Q: What does r²SCAN give for the (001) surface of BaV2As2 [I4/mmm]?
A: The work function is 1.33 eV.

Task: estimate the r2SCAN+rVV10 result for the (0001) surface of PbS2O6F2 [P-3, #147].
Answer: semilocal electron affinity 3.64 eV and semilocal ionisation energy 8.07 eV

Q: What does our DFT code (PBEsol) give for SiO2: α-quartz with 1 B, 2 O and 1 H added, structure c85770?
A: The energy from the start is 0.37 eV.

Task: estimate the GGA-PBEsol result for a 2:1 CN:P mixed monolayer on the carbon face of cubic (3C) SiC(111) strained by −3%.
Answer: grafting energy 0.415 eV per site

Q: What does r²SCAN give for Ir3Au2B2 [P-4m2, #115]?
A: The formation energy is -0.11 eV per atom.

Task: estimate the r²SCAN result for LaN [I4mm].
Answer: formation energy -1.53 eV per atom
Measurements on LaN (Fm-3m) find a formation enthalpy of -72 kcal/mol (298 K).

Q: What does r²SCAN give for In2O3: In2O3 with 1 N and 2 Sn added, and 2 In removed, in charge state +1, structure 8936e6?
A: The energy from the start is -0.16 eV.

Q: What does r²SCAN give for YNiSn [Pnma, #62]?
A: The volume is 20.2 Å³ per atom.
When YNiSn (Pnma) is measured, the volume is 20.30 Å³/atom (diffraction).

Task: estimate the r²SCAN result for AcMgNi4 [F-43m, #216].
Answer: volume 15.5 Å³ per atom

Task: estimate the VASP (PBEsol) result for Cu Σ5(210) with O.
Answer: work of separation 2.46 J/m², segregation energy -1.61 eV per solute, segregation energy of the least bound solute -1.61 eV and boundary expansion 0.522 Å

Q: What does GGA-PBE give for osbornite (TiN)?
A: The net magnetic moment is 0.00 μB per atom.

Task: estimate the r²SCAN result for Ba2Pd2P2H [P2_1, #4].
Answer: volume 22.0 Å³ per atom